{"formula": "rhombohedral Cd3 Pb1 Se4", "sg": "R3m, rhombohedral", "case": "at the lattice parameters of Cd3HgSe4", "xc": "optB88-vdW", "calculated band gap [eV]": 0.7}
{"formula": "tetragonal Cs1 K1 Mg4 P4 Rb2", "sg": "I4mm, tetragonal", "xc": "PBE0", "calculated band gap [eV]": 2.9}
{"formula": "α-Ga2O3", "case": "biaxially strained by -3.6% in the (10-10) plane", "experiment": "unstrained Ga2O3 (α, corundum, R-3c): band gap = 5.1 eV", "xc": "BLYP", "calculated band gap [eV]": 2.0}
{"formula": "trigonal Al2 In1 N3", "sg": "P3m1, trigonal", "case": "at 1.5 gigapascals", "xc": "MS2", "calculated band gap [eV]": 1.3}
{"formula": "tetragonal Ga2 La1 Mn2", "sg": "I4/mmm, tetragonal", "xc": "hybrid DFT (HSE06)", "remark": "not the ground state", "calculated band gap [eV]": 0.0}
{"formula": "InSb3SeTe5", "sg": "R3m", "xc": "r²SCAN+D3(BJ)", "calculated band gap [eV]": 0.1}
{"formula": "Cs3TaS2Se2", "sg": "Fmm2", "xc": "AM05", "calculated band gap [eV]": 2.6}
{"formula": "TiPdGe", "sg": "Pnma", "xc": "SOGGA", "calculated band gap [eV]": 0.0}
{"formula": "orthorhombic Al1 Co3 Mn2", "sg": "Cmmm, orthorhombic", "case": "biaxially strained by +2.25% in the (100) plane", "xc": "HSEsol", "calculated band gap [eV]": 0.0}
{"formula": "triclinic Ag1 In1 S5 Zn3", "sg": "P1, triclinic", "case": "at 1 gigapascals", "xc": "DSH", "calculated band gap [eV]": 3.0}
{"formula": "BSe", "sg": "P-3m1", "xc": "DSH", "calculated band gap [eV]": 3.0}
{"formula": "rhombohedral Br6 Cu2 Mo1", "sg": "R-3, rhombohedral", "case": "biaxially strained by -1.2% in the (0001) plane", "xc": "HSE06+D3(BJ)", "remark": "doubtful", "calculated band gap [eV]": 0.4}
{"formula": "orthorhombic Mo1 S3", "sg": "Imma, orthorhombic", "case": "biaxially strained by +2% in the (001) plane", "xc": "hybrid DFT (HSE06)", "calculated band gap [eV]": 0.0}
{"formula": "chalcopyrite MgSiAs2", "experiment": "optical gap = 1.83 eV (at an unstated temperature)", "xc": "HSEsol", "calculated band gap [eV]": 1.8}
{"formula": "YZnSn2", "sg": "P4/nmm", "case": "-0.5% biaxial strain in the (001) plane", "xc": "DFT (r2SCAN)", "calculated band gap [eV]": 0.0}
{"formula": "rhombohedral As3 Ga5 P1 Sb1", "sg": "R3m, rhombohedral", "xc": "hybrid DFT (HSE06)", "calculated band gap [eV]": 0.4}
{"formula": "monoclinic Ge5 Sn1", "sg": "Cm, monoclinic", "xc": "WC", "calculated band gap [eV]": 0.0}
{"formula": "rhombohedral Ni1 O3 Pb1", "sg": "R-3, rhombohedral", "xc": "DFT-PBEsol", "remark": "doubtful: two programs disagree under PBEsol", "calculated band gap [eV]": 0.8}
{"formula": "rhombohedral As1 In7 N2 P4", "sg": "R3m, rhombohedral", "case": "under uniaxial strain of -2.25% in the [11-20] direction, other dimensions fixed", "xc": "mBEEF", "calculated band gap [eV]": 0.0}
{"formula": "rhombohedral Al1 B1 Ga4 N6", "sg": "R3, rhombohedral", "case": "ε_[0001] = +1%, uniaxial", "xc": "DFT-PBEsol", "calculated band gap [eV]": 2.6}
{"formula": "rhombohedral Cd3 S2 Se2 Zn1", "sg": "R3m, rhombohedral", "xc": "hybrid DFT (HSE06)", "calculated band gap [eV]": 0.4}
{"formula": "tetragonal Pt1 Rh2 Ru1", "sg": "I-4m2, tetragonal", "xc": "hybrid DFT (HSE06)", "calculated band gap [eV]": 0.0}
{"formula": "GaAl3N4", "sg": "C2/m", "case": "-3% biaxial strain in the (001) plane", "experiment": "GaAl3N4 (alloy, P63mc): band gap = 5.2 eV (film, doped, 295 K, photoluminescence)", "xc": "HSE12", "calculated band gap [eV]": 5.0}
{"formula": "monoclinic Cd1 I6 Pb2", "sg": "C2/m, monoclinic", "case": "at the lattice parameters of MgPb2I6", "xc": "rVV10", "calculated band gap [eV]": 1.6}